Calculated properties

Formula, Space group, Case, Functional, Calculated largest eigenvalue gap in the neighborhood of the Fermi level [eV], Calculated HOMO-LUMO energy gap ΔEHL [eV], observed
monoclinic H2Mg2SiO5, #8, -, DFT-LDA, 4.221, 4.221, -
trigonal ordered CdSe0.5Te0.5, #156, -, LAK, 0.869, 0.869, -
rhombohedral SiO2 (silica), #155, "carbon replacing silicon (C_Si), 1 in 9", DFT (PBE), 5.436, 5.436, undoped SiO2 (phase not stated): band gap 9.0 eV (300 K)
W3MoS5Se3, Cm, "P substituting for S (site 5 of 5), 10% P", PBE+D3(BJ), 0.457, 0.000, -
Y3Sc2InN6, P3m1, -, rSCAN, 0.871, 0.871, -
TlI, Fm-3m, "Se substituting for I, 1 in 16", revPBE, 2.113, 0.000, undoped TlI (Cmcm): band gap 2.8 eV
Ba2OI2, Ibam, -, r2SCAN+D4, 3.094, 3.094, -
ZrS3, P21/m, under +2% of biaxial strain in the (001) plane, rVV10, 1.266, 1.266, "unstrained ZrS3 (P21/m): band gap 2.0 eV (roughly, at an unstated temperature)"